Within RPBE, fcc cobalt metal is found to have a K_0 of 187 GPa. When it is measured, the bulk modulus is 182 GPa (300 K).
monoclinic cobalt iridium silicide (Co3Ir2Si10) [C2/m, no. 12] was studied in GGA-PBEsol, where its ⟨d⟩ from the Ir site to its 8 NNs equals 2.447 Å.
Within GGA-PBEsol, monoclinic cobalt indium antimonide (Co2InSb) [P2_1, no. 4] (ε_[001] = -0.75%, uniaxial) is found to have an average volume per atom of 15.1 Å3/atom.
rhombohedral yttrium scandium indium nitride (YSc2In2N5) [R3m, no. 160] (R3m-ordered, unlike-pair fraction 25%) was studied in PET-OMat-S (machine-learned potential), where its average volume per atom equals 12.7 Å3/atom.
zinc blende cadmium(II) oxide was studied in optB88-vdW, where its average volume per atom equals 16.8 Å3/atom. As measured, CdO (Fm-3m) has a volume of 12.94 Å³/atom (diffraction).
monoclinic soda ash (biaxial ε_∥ = +3%, (010) plane) was studied in GGA-PBE, where its first-shell C bond distance (max.) equals 1.308 Å and its strain component in the direction normal to (010) equals -1.516 %.
monoclinic As2SeTe2 [C2/m, no. 12] was studied in r²SCAN, where its calculated E_g equals 0.00 eV. Experiment gives As2SeTe2 (amorphous) an optical gap of 0.89 eV (optical absorption edge).
Within GFN1-xTB (tight binding), monoclinic GeSi2N4 [Cc, no. 9] (ε_[001] = -1%, uniaxial) is found to have an average electron effective mass of 0.71 m_e.
Within GGA-PBEsol, cubic SrTiO3 [Pm-3m] (+1.5% biaxial strain in the (001) plane) is found to have an average electron effective mass of 0.56 m_e. As measured, SrTiO3 (Pm-3m) has an electron mass of 1.8 mₑ (roughly, a density-of-states mass, at light doping, below 9 K, from the electronic specific heat, on Nb-doped single crystals).
orthorhombic gold copper cadmium silicide (AuCuCd2Si2) [F222, no. 22] was studied in MACE-MPA-0 (machine-learned potential), where its wavenumber of the lowest-lying optical phonon at the Brillouin zone centre (negative if imaginary) equals 45.67 cm-1.
trigonal Zn4GeSiO8 [P3m1, no. 156] was studied in GGA-PBE, where its average volume per atom equals 11.3 Å3/atom.
HfWCN [P4/mmm] was studied in GGA-PBE, where its formation energy from the elements equals -0.65 eV per atom.
orthorhombic Ti2W5 intermetallic [Fmmm, no. 69] (ε_[100] = -1%, uniaxial) was studied in GGA-PBEsol, where its DOS within ~0.2 eV of E_F equals 0.836 states/eV per atom, its strain energy equals 1.533 meV atom⁻¹ and its uniaxial tensile stress (negative in compression) equals -3.116 GPa.
tetragonal strontium calcium tantalum oxide (SrCaTa2O6) [I-42m, no. 121] (biaxial ε_∥ = +3%, (110) plane) was studied in GGA-PBEsol, where its a equals 5.645 Å, its lattice constant c equals 8.289 Å, its mass per unit volume equals 7.369 g/cm³, its average nearest-neighbor distance equals 2.146 Å, its shortest center-to-vertex distance in the Ta coordination polyhedron equals 1.990 Å and its first-shell Ta bond distance (max.) equals 2.074 Å.
rhombohedral gold gallium selenide (AuGaSe2) [R3m, no. 160] was studied in GGA-PBE, where its wavenumber of the lowest-lying optical phonon at the Brillouin zone centre (negative if imaginary) equals 34.09 cm-1.
HfVO4 [Pmc21] was studied in HSE03, where its maximum local spin moment equals 1.034 μB.
Within GGA-PBE, orthorhombic Ta2Mo3Co3 intermetallic [Amm2, no. 38] is found to have a first-shell Ta bond distance (max.) of 3.147 Å.
rhombohedral In5P4As [R3m, no. 160] was studied in GGA-PBEsol (remark: doubtful: the gap is so narrow that the bands may be crossed or inverted), where its calculated minimum direct band gap equals 0.024 eV.
Within GFN1-xTB (tight binding), Sn2GeSi [Cm] is found to have an average volume per atom of 27.8 Å3/atom.
tetragonal SnGeSi6 [P-42m, no. 111] (pressure: 0.5 GPa) was studied in GGA-PBE, where its wavenumber of the lowest-lying optical phonon at the Brillouin zone centre (negative if imaginary) equals 79.19 cm-1.
rhombohedral Ru2CoNi intermetallic [R-3m, no. 166] was studied in MACE-MPA-0 (machine-learned potential), where its elastic stiffness constant C44 equals 120.1 GPa, its polycrystalline Poisson's ratio ν (Hill average) equals 0.276, its longitudinal sound speed in the polycrystalline material equals 6.269 km s⁻¹, its polycrystalline transverse sound velocity equals 3.488 km s⁻¹ and its Debye temperature from elastic constants equals 497.2 K.
Within PW91, Ti3Co3GeSi2 [P-62m] (-1.6% biaxial strain in the (0001) plane) is found to have a DOS within ~0.2 eV of E_F of 0.711 states/eV per atom.
Within LAK, TiVO4 [P-421m] (+1.5% biaxial strain in the (001) plane) is found to have a DOS within ~0.4 eV of E_F of 0.256 states/eV per atom, a spin polarization ratio near the Fermi energy of 99.42 % and a maximum local spin moment of 0.991 μB.
Within GGA-PBEsol, 2H-carborundum (-2.25% strain along [11-20], no Poisson relaxation) is found to have a wavenumber of the lowest-lying optical phonon at the Brillouin zone centre (negative if imaginary) of 250.5 cm-1, a ⟨ε_∞⟩ of 7.119 and a n_∞ (orientational average) of 2.668. Experimentally, unstrained SiC (2H, P63mc) has a refractive index of 2.6686 (at 500 nm). Experimentally, unstrained SiC (P63mc) has an electronic permittivity of 6.84 (along c, long-wavelength limit of Cauchy fit to measured indices).